First-principles data

At the GGA-PBEsol level, L12 GeNi₃ (+2.4% [111] uniaxial strain, lateral dimensions fixed) shows a resistivity times mean free path, ρλ (along c) of 27.89 10⁻¹⁶ Ω m², an energy relative to the unstrained cell of 7.058 meV/atom and a uniaxial stress, positive in tension of 8.264 GPa.
At the GGA-PBEsol level, AlAsNSb in R3m (keeping the InAlNSb lattice) shows a resistivity times mean free path, ρλ (along c) of 13.34 10⁻¹⁶ Ω m².
At the r2SCAN meta-GGA level, CuAl4 in I4/m shows a resistivity times mean free path, ρλ (along c) of 5.899 10⁻¹⁶ Ω m².
At the GGA-PBEsol level, CaPd₂Si₂ in I4/mmm (keeping the CaNi₂Si₂ lattice) shows a resistivity times mean free path, ρλ (along c) of 10.61 10⁻¹⁶ Ω m².
According to GGA-PBEsol, Be in P63/mmc (at 2.5 GPa) has a resistivity times mean free path, ρλ (along c) of 25.45 10⁻¹⁶ Ω m².
According to GGA-PBEsol, L11 CuPt (+1% isotropic strain within the (0001) plane) has a resistivity times mean free path, ρλ (along c) of 15.98 10⁻¹⁶ Ω m², an energy relative to the unstrained cell of 3.227 meV/atom and a mean in-plane stress, positive in tension of 3.979 GPa.
At the GGA-PBEsol level, cubic rhenium trioxide (+2.4% isotropic strain within the (001) plane) shows a resistivity times mean free path, ρλ (along c) of 13.38 10⁻¹⁶ Ω m², an energy relative to the unstrained cell of 30.85 meV/atom and a mean in-plane stress, positive in tension of 14.73 GPa.
According to GGA-PBEsol, rhenium diboride in R3̄m has a resistivity times mean free path, ρλ (along c) of 12.67 10⁻¹⁶ Ω m².
At the GGA-PBEsol level, Ru₂Si₂Y in I4/mmm shows a resistivity times mean free path, ρλ (along c) of 9.351 10⁻¹⁶ Ω m².
According to GGA-PBEsol, In₂Li₃ in R3̄m has a resistivity times mean free path, ρλ (along c) of 22.80 10⁻¹⁶ Ω m².
According to GGA-PBEsol, CN₂NbTa₂ in P6̄m2 (keeping the NbW₂CN₂ lattice) has a resistivity times mean free path, ρλ (along c) of 32.52 10⁻¹⁶ Ω m².
At the r2SCAN meta-GGA level, CN₂NbTi₂ in I4/mmm (keeping the Ti₂VCN₂ lattice) shows a resistivity times mean free path, ρλ (along c) of 22.23 10⁻¹⁶ Ω m².
At the GGA-PBEsol level, AlB2-type titanium diboride shows a resistivity times mean free path, ρλ (along c) of 26.79 10⁻¹⁶ Ω m².
According to r2SCAN meta-GGA, AlB2-type zirconium diboride has a resistivity times mean free path, ρλ (along c) of 24.02 10⁻¹⁶ Ω m².
According to r2SCAN meta-GGA, Ag₂In in R3̄m has a resistivity times mean free path, ρλ (along c) of 10.19 10⁻¹⁶ Ω m².
According to r2SCAN meta-GGA, rock salt titanium carbide (uniaxial [111] strain of -1%) has a resistivity times mean free path, ρλ (along c) of 21.74 10⁻¹⁶ Ω m², an energy relative to the unstrained cell of 1.387 meV/atom and a uniaxial stress, positive in tension of -4.435 GPa.
According to GGA-PBEsol, Mo₂Ti in I4/mmm (remark: doubtful) has a resistivity times mean free path, ρλ (along c) of 13.77 10⁻¹⁶ Ω m².
At the revPBE level, silver in Fm3̄m (-0.75% isotropic strain within the (001) plane) shows a resistivity times mean free path, ρλ (along c) of 8.673 10⁻¹⁶ Ω m².
At the GGA-PBEsol level, B11 TiAg in P4/nmm shows a resistivity times mean free path, ρλ (along c) of 20.15 10⁻¹⁶ Ω m².
According to GGA-PBEsol, LaIn2 in P63/mmc has a resistivity times mean free path, ρλ (along c) of 12.21 10⁻¹⁶ Ω m².
According to GGA-PBEsol, beta-MoB2 in R-3m (+1.5% biaxial strain in the (0001) plane) has a resistivity times mean free path, ρλ (along c) of 7.059 10⁻¹⁶ Ω m², an energy relative to the unstrained cell of 7.887 meV/atom and a mean in-plane stress, positive in tension of 8.971 GPa.
According to GGA-PBEsol, bct tin in I4/mmm has a resistivity times mean free path, ρλ (along c) of 6.448 10⁻¹⁶ Ω m², a shear modulus (Hill average) of 6.94 GPa, a Young's modulus (Hill average) of 19.88 GPa, a Poisson's ratio (Hill average) of 0.432, a longitudinal speed of sound in a polycrystal of 2.797 km/s and a transverse speed of sound in a polycrystal of 0.965 km/s. As measured, Sn (I41/amd) has a shear modulus of 19 GPa (single crystal), a longitudinal speed of sound of 3.32 km/s (polycrystal, 295 K) and a transverse speed of sound of 1.67 km/s (293 K, isotropic solid). As measured, Sn (tetragonal, I41/amd) has a Young's modulus of 49.9 GPa and a Poisson's ratio of 0.33 (298 K).
According to GGA-PBEsol, CuAl2-type NiZr₂ (keeping the Zr₂Si lattice) has a resistivity times mean free path, ρλ (along c) of 14.14 10⁻¹⁶ Ω m².
According to GGA-PBEsol, hcp rhenium in P6₃/mmc (+1.2% isotropic strain within the (0001) plane) has a resistivity times mean free path, ρλ (along c) of 4.550 10⁻¹⁶ Ω m², an energy relative to the unstrained cell of 9.808 meV/atom and a mean in-plane stress, positive in tension of 8.370 GPa.
According to r2SCAN meta-GGA, hexagonal WC in P-6m2 (+3% biaxial strain in the (0001) plane, other dimensions held) has a resistivity times mean free path, ρλ (along c) of 38.87 10⁻¹⁶ Ω m², an energy relative to the unstrained cell of 52.94 meV/atom and a mean in-plane stress, positive in tension of 25.18 GPa.
According to r2SCAN meta-GGA, α-tantalum hemicarbide (-3.6% isotropic strain within the (0001) plane) has a resistivity times mean free path, ρλ (along c) of 21.58 10⁻¹⁶ Ω m², an energy relative to the unstrained cell of 71.33 meV/atom and a mean in-plane stress, positive in tension of -24.33 GPa.
According to r2SCAN meta-GGA, Ag₂AuSn in P6̄m2 has a resistivity times mean free path, ρλ (along c) of 13.10 10⁻¹⁶ Ω m², a Poisson's ratio (Hill average) of 0.454, a longitudinal speed of sound in a polycrystal of 2.917 km/s, a transverse speed of sound in a polycrystal of 0.849 km/s and an elastic Debye temperature of 107.0 K.
According to r2SCAN meta-GGA, CuTi in P4/mmm (keeping the TiAl lattice) (remark: doubtful) has a resistivity times mean free path, ρλ (along c) of 8.937 10⁻¹⁶ Ω m².
At the GGA-PBEsol level, perovskite AlCTi₃ (-2.25% biaxial strain parallel to (001), zero out-of-plane strain) shows a resistivity times mean free path, ρλ (along c) of 13.88 10⁻¹⁶ Ω m², an energy relative to the unstrained cell of 19.96 meV/atom and a mean in-plane stress, positive in tension of -10.60 GPa.
At the r2SCAN+rVV10 level, antiperovskite CMgNi₃ (+2% isotropic strain within the (001) plane) shows a resistivity times mean free path, ρλ (along c) of 11.79 10⁻¹⁶ Ω m².
At the GGA-PBEsol level, Al₃Pt₂ in P3̄m1 (uniaxial [0001] strain of +1%) shows a resistivity times mean free path, ρλ (along c) of 27.33 10⁻¹⁶ Ω m², an energy relative to the unstrained cell of 1.234 meV/atom and a uniaxial stress, positive in tension of 2.494 GPa.
At the r2SCAN meta-GGA level, CN₂Ti₃ in I4/mmm (keeping the Zr₃CN₂ lattice) shows a resistivity times mean free path, ρλ (along c) of 30.38 10⁻¹⁶ Ω m².